alpha-tantalum by GGA-PBEsol → lattice parameter a 3.280 Å, crystal density 17.03 g cm⁻³, mean NN distance 2.841 Å, average distance from Ta to its 8 nearest neighbors 2.841 Å; vs observed: a = 3.303 Å (bcc, bulk), density 16600 kg/m³ (at STP)
B2 HfRu (Pm-3m) by GGA-PBEsol → lattice parameter a 3.203 Å, crystal density 14.13 g cm⁻³, mean NN distance 2.774 Å; vs observed: a = 3.225 Å (diffraction)
alpha-tin, 2 GPa by r²SCAN → lattice parameter a 6.475 Å, crystal density 5.809 g cm⁻³, mean NN distance 2.804 Å, d_min(Sn–first shell) 2.804 Å, maximum first-shell Sn–neighbour separation r_max 2.804 Å, change in cell volume -4.115 %; vs observed: Sn (grey tin, Fd-3m) at ambient pressure: density 5.75 g/cm³ (293 K); Sn (α (grey, cubic), Fd-3m) at ambient pressure: a = 6.49 Å
cassiterite (tin dioxide), 1.5 GPa by GGA-PBEsol → lattice parameter a 4.758 Å, lattice constant c 3.212 Å, crystal density 6.883 g cm⁻³, mean NN distance 2.060 Å, d_min(O–first shell) 2.060 Å, maximum first-shell O–neighbour separation r_max 2.069 Å; vs observed: SnO2 (cassiterite, P42/mnm) at ambient pressure: density 6.99 g/cm³ (gem-quality mineral); SnO2 (rutile, P42/mnm) at ambient pressure: a = 4.737, c = 3.186 Å (low temperature)
B2 CoAl (Pm-3m), at 5 GPa by GGA-PBEsol → lattice parameter a 2.800 Å, crystal density 6.501 g cm⁻³, mean NN distance 2.425 Å, d_min(Al–first shell) 2.425 Å, maximum first-shell Al–neighbour separation r_max 2.425 Å, change in cell volume -2.419 %; vs observed: CoAl (CsCl type, Pm-3m) at ambient pressure: a = 2.86 Å; CoAl (Pm-3m) at ambient pressure: density 6.04 g/cm³
InBNP (R3m) by GGA-PBEsol → lattice parameter a 3.359 Å, lattice constant c 16.87 Å, crystal density 5.155 g cm⁻³, mean NN distance 1.810 Å
cubic strontium fluoride (Fm-3m) by GGA-PBEsol → lattice parameter a 5.767 Å, crystal density 4.349 g cm⁻³, mean NN distance 2.497 Å, average distance from F to its 4 nearest neighbors 2.497 Å; vs observed: a = 5.798 Å (298 K), density 4.24 g/cm³ (theoretical full density)
NiSi3P4 (I-42m) by GGA-PBEsol → lattice parameter a 5.163 Å, lattice constant c 10.35 Å, crystal density 3.211 g cm⁻³, mean NN distance 2.191 Å, d_min(P–first shell) 2.142 Å, maximum first-shell P–neighbour separation r_max 2.280 Å; vs observed: a = 5.155, c = 10.345 Å (tetragonal famatinite type, 300 K, powder XRD)
zinc-blende beryllium sulfide (F-43m), 3 GPa by GGA-PBEsol → lattice parameter a 4.790 Å, crystal density 2.482 g cm⁻³, mean NN distance 2.074 Å, d_min(Be–first shell) 2.074 Å, maximum first-shell Be–neighbour separation r_max 2.074 Å, change in cell volume -2.868 %; vs observed: BeS (ZnS type, F-43m) at ambient pressure: density 2.36 g/cm³; BeS (sphalerite, F-43m) at ambient pressure: a = 4.865 Å (298 K)
ScAuGe (P63mc) by r²SCAN → lattice parameter a 4.324 Å, lattice constant c 6.912 Å, crystal density 9.335 g cm⁻³, mean NN distance 2.676 Å; vs observed: a = 4.308, c = 6.846 Å (X-ray diffraction)
AlB2-type ZrB2 (P6/mmm) by GGA-PBEsol → lattice parameter a 3.154 Å, lattice constant c 3.508 Å, crystal density 6.199 g cm⁻³, mean NN distance 2.057 Å; vs observed: a = 3.17, c = 3.53 Å, density 6.1 g/cm³ (hexagonal, hP3)
Sc2GaN3 (P-3m1) by GGA-PBEsol → lattice parameter a 3.128 Å, lattice constant c 7.503 Å, crystal density 5.267 g cm⁻³, mean NN distance 2.185 Å
AlBP2 (P-4m2) by GGA-PBEsol → lattice parameter a 3.468 Å, lattice constant c 5.213 Å, crystal density 2.641 g cm⁻³, mean NN distance 2.109 Å, d_min(B–first shell) 2.042 Å, maximum first-shell B–neighbour separation r_max 2.042 Å
Al2PAs (P3m1), -1.2% (11-20) biaxial strain by GGA-PBEsol → lattice parameter a 3.907 Å, lattice constant c 6.386 Å, crystal density 3.113 g cm⁻³, mean NN distance 2.378 Å, d_min(P–first shell) 2.361 Å, maximum first-shell P–neighbour separation r_max 2.386 Å
SnGe (F-43m) by GGA-PBEsol → lattice parameter a 6.109 Å, crystal density 5.574 g cm⁻³, mean NN distance 2.645 Å
rhombohedral Sb (R-3m), at 1 GPa by GGA-PBEsol → lattice parameter a 4.300 Å, lattice constant c 10.92 Å, crystal density 6.936 g cm⁻³, mean NN distance 2.920 Å, d_min(Sb–first shell) 2.920 Å, maximum first-shell Sb–neighbour separation r_max 3.255 Å; vs observed: Sb (A7, R-3m) at ambient pressure: a = 4.307, c = 11.273 Å (299 K); Sb (R-3m) at ambient pressure: density 6.69 g/cm³ (300 K)